[PBEsol on HSE06 bands + SOC] ordered In0.5Al0.5P in P3m1: isotropically averaged electron mobility μe at 300 K = 165.5 cm²/Vs, μe in the basal plane at 300 K = 165.9 cm²/Vs, c-axis electron mobility at 300 K = 164.6 cm²/Vs, electron mobility along the stress direction at 300 K = 164.6 cm²/Vs, mean electron mobility transverse to the applied stress at 300 K = 165.9 cm²/Vs, directionally averaged hole mobility at 300 K = 148.3 cm²/Vs; vs experiment: In0.5Al0.5P (alloy, F-43m): electron mobility = 400 cm²/(V s) (1e+17 carriers per cm³, 300 K, n-type, Se-doped)
[GGA-PBEsol] MgZn2F6 in P-31m, at 12 GPa (remark: doubtful: two programs disagree under PBEsol): Δn (ne − no) = -0.046
[GGA-PBEsol] M-type lutetium tantalate in C2/c: cell parameter a = 6.878 Å, lattice constant b = 10.78 Å, unit-cell parameter c = 5.010 Å, density = 9.930 g/cm³, average nearest-neighbour interatomic distance = 1.955 Å, conventional-cell β = 130.9 °; vs experiment: LuTaO4 (phase not stated): density = 9.75 g/cm³
[PBEsol+SOC] MnFeNiGa in F-43m, at 2.5 GPa: net magnetic moment μ = 1.0 μB/atom; vs experiment: MnFeNiGa (F-43m) at ambient pressure: saturation moment per atom = 0.8625 μB (5 K, SQUID magnetometry)
[HSE06] MgCN2 (magnesium cyanamide) in R-3m, under +2.25% shear between [11-20] and [1-100]: computed smallest valence-to-conduction band gap at the same k-point = 5.838 eV, strain energy = 0.908 meV per atom, stress in shear = 1.183 GPa
[HSE06] ordered Hg0.6Mg0.4Se in R3m: computed smallest valence-to-conduction band gap at the same k-point = 0.614 eV
[SevenNet-l3i5 (machine-learned potential)] MgZn3S3Se in R3m: V/N = 22 Å^3/atom
[GGA-PBEsol] SnSiGe2 in P3m1, +1.5% uniaxial strain along [1-100] (remark: without LO-TO splitting): highest Γ-point phonon frequency = 383 1/cm
[HSE06] AuCuHgGeS4 in I-4: V/N = 21 Å^3/atom
[r2SCAN+SOC] Au-Zn compound AuZn3 in P6_3/mmc, cell parameters taken from PdZn3: computed VBM–CBM gap = 0.0 eV; vs experiment: unstrained AuZn3 (primitive cubic, Pm-3n): band gap = 0 eV (a metal, no gap)
[LDA] Mn5Ge (manganese germanide) in P-3m1 (remark: doubtful): E_f = 0.0 eV per atom
[optB86b-vdW] Mg2Sb3As in C2: hole effective mass (harmonic mean over directions) = 0.180 m0, E_mix (ref. MgAs2 and MgSb2, both I4122) = 3.256 meV per atom
[HSE12] MgAu2GeS2Se2 in C2: computed VBM–CBM gap = 2.2 eV
[HSE06] BaSr2Y in P4/mmm: density of states N(E) averaged over approximately EF ± 0.2 eV = 0.990 states/eV per atom, mean magnitude of the group velocity on the Fermi surface = 1.918 10⁵ m/s
[HSE03] La-Ag-Ga compound LaAgGa2 in R-3m: computed VBM–CBM gap = 0.0 eV
[rVV10] SnGeO2 in P4mm, -4.5% biaxial strain in the (001) plane: strain energy = 42.68 meV per atom, ⟨σ∥⟩ (tension positive) = -9.525 GPa